Simulation summary

crystal & symmetry & system & expt. & functional & remark & result \\
\hline
Zn2Pb3Se2Te3 & Cm, No. 8 & - & - & MACE-MPA-0 (machine-learned potential) & - & ΔH_f -0.40 eV per atom \\
diiron carbide & I4/mcm, No. 140 & - & - & PBEsol & - & atomic volume 8.4 Å3/atom \\
CsSiH2 & C2, No. 5 & - & - & r²SCAN+D4 & - & one-third of the trace of the high-frequency dielectric tensor 3.208; n_∞ (orientational average) 1.791 \\
SnHf2S2Se4 & P3m1, No. 156 & - & - & r²SCAN+D3(BJ) & without LO-TO splitting & highest phonon wavenumber at q = 0 (without LO–TO splitting) 331 1/cm \\
TiPtPd2 & Cmcm & - & - & AM05 & - & near-Fermi-level density of states (DOS, window half-width ≈ 0.2 eV) 0.350 states/eV per atom \\
CuPbBi & F-43m & at 3 GPa & - & CHGNet 0.3.0 (machine-learned potential) & without LO-TO splitting & highest phonon wavenumber at q = 0 (without LO–TO splitting) 108 1/cm \\
Pt3Co & Pm-3m, No. 221 & sheared by +3.6% between the [110] and [001] axes & - & GAM & - & lowest zone-centre optic mode frequency (negative when imaginary) 119.3 1/cm \\
ordered SrGaAlTe0.5S3.5 & Cm, No. 8 & - & - & PET-MAD-S 1.6 (machine-learned potential) & - & v_t (polycrystal) 2.461 km/s; Debye temperature Θ_D from the average sound velocity 279.3 K \\
Cu3Au-type Pt3V & - & - & volume = 14.59 Å³/atom (diffraction) & GAM & - & atomic volume 15.2 Å3/atom \\
CaSrRbO6I & R3, No. 146 & external pressure of 5 GPa & - & r²SCAN & - & cell length a 6.108 Å; c lattice constant 13.99 Å; ρ_calc 4.805 g/cm^3; mean nearest-neighbour distance 2.046 Å; smallest first-neighbour distance of iodine 1.867 Å; distance from I to its farthest first-shell neighbor 1.876 Å \\
strontium zinc oxide & R-3m, No. 166 & - & - & PBEsol & without LO-TO splitting & highest phonon wavenumber at q = 0 (without LO–TO splitting) 468 1/cm \\
LuCsO2 & P63/mmc, No. 194 & - & - & LDA & - & lowest zone-centre optic mode frequency (negative when imaginary) 35.51 1/cm \\
Pd2AgIn4Sr & Immm, No. 71 & - & - & PET-OMat-S (machine-learned potential) & - & ΔH_f -0.46 eV per atom \\
GaBP2 & Cm & - & - & r²SCAN & - & electron effective mass 0.37 mₑ \\
ordered InAs0.25Sb0.75 & Pmm2, No. 25 & (001) in-plane biaxial strain of +1% & - & mBJ & - & calculated band-gap energy 0.16 eV \\
CdCu2GeSeTe3 & Cm, No. 8 & - & - & HSE06 & - & ΔH_f -0.34 eV per atom \\